Simulation summary

Mn2Co2Ni3 (Cmmm, #65) was studied in r2SCAN (remark: not the ground state), where its electronic density of states near the Fermi level (within about 0.2 eV) equals 0.557 states/eV per atom, its spin polarization around the Fermi energy equals -45.94 % and its largest atomic spin magnetic moment equals 3.623 Bohr magnetons. FeCoRuGe (R3m, #160) was studied in HISS (remark: doubtful: it includes the strain energy of another functional's geometry), where its energy difference ΔE with respect to the P3m1 arrangement having 33% dissimilar-atom pairs equals -15.62 meV per atom. Within HSE06, Cd2SnSe3S (Cm, #8) (+3.6% axial strain in the [001] direction) is found to have a cell parameter a of 8.661 Å, a b-axis length of 8.435 Å, a cell length c of 7.239 Å, a ρ of 4.854 g/cc, a mean NN distance of 2.513 Å and a minimum first-shell coordination distance d_min of Cd of 2.570 Å. Within PET-OMAD-S (machine-learned potential), Sn2SiGe2 (Cm, #8) is found to have a ΔEf of 0.08 eV per atom. Within LAK, YAgTe2 (C2/m, #12) is found to have a ΔEf of -1.03 eV per atom. WAl2 (P6422) (at 4 GPa) was studied in SG4, where its V/N equals 14.8 Å3/atom. C4MnNSe5 (C2/c) was studied in HLE16 (remark: doubtful), where its effective mass of electrons equals 2.57 m_e. Fe6CoNi5 (P2/m, #10) (at 6 GPa) was studied in PBEsol, where its cell parameter a equals 6.014 Å, its b-axis length equals 2.446 Å, its cell length c equals 8.537 Å, its ρ equals 9.091 g/cc, its mean NN distance equals 2.441 Å and its minimum first-shell coordination distance d_min of Fe equals 2.435 Å. Within PET-OMat-S (machine-learned potential), Fe3Rh4Si (I4/mmm) is found to have a G_Hill of 72.17 GPa, an isotropic Young's modulus in the Voigt–Reuss–Hill (VRH) scheme of 192.7 GPa, a maximum phonon frequency at Γ (simulation cell) of 315.8 1/cm, a polycrystalline Poisson's ratio ν (Hill average) of 0.335, a longitudinal acoustic velocity (polycrystalline average) of 5.547 km/s and a shear sound speed (polycrystalline) of 2.764 km/s. Within HSE06@PBE, LaLuO3 (P3m1, #156) is found to have a calculated VBM–CBM gap of 6.03 eV. When LaLuO3 (Pnma) is measured, the optical gap is 5.6 eV (at an unstated temperature, on a single crystal). Li3NbO4 (I-42m, #121) was studied in PET-OMat-S (machine-learned potential), where its V/N equals 11.8 Å3/atom. Experiment gives Li3NbO4 (C2/m) a volume of 9.48 Å³/atom (300 K, diffraction). Within optB86b-vdW+SOC, Pb2FeNbO6 (Fm-3m, #225) (+1.6% axial strain in the [110] direction) (remark: not the ground state) is found to have a magnetization M of 0.49 Bohr magnetons per atom. Within HSE06, MgSiAsP (Cc, #9) (P1 ordered phase, 67% dissimilar pairs) is found to have a ΔE relative to the I212121 configuration of -2.780 meV per atom. Within PBEsol, BeCdHgSe3 (P3m1, #156) is found to have a G_Hill of 17.97 GPa, an isotropic Young's modulus in the Voigt–Reuss–Hill (VRH) scheme of 48.67 GPa, an elastic stiffness c11 of 73.82 GPa, an elastic stiffness c12 of 40.59 GPa and an elastic stiffness c13 of 42.25 GPa. Within r2SCAN, Zr3Pd3Al2Ga (Amm2, #38) (Amm2 ordered phase, 33% dissimilar pairs) is found to have a R(589 nm) of 58.13 %, an index of refraction n for 589 nm light of 3.711, an extinction coefficient k at 589 nm of 3.641, an index of refraction n for 193 nm light of 1.362 and an extinction coefficient k at 193 nm of 2.038. phi-AgIn2 (I4/mcm, #140) was studied in HISS, where its electronic density of states near the Fermi level (within about 0.2 eV) equals 0.307 states/eV per atom.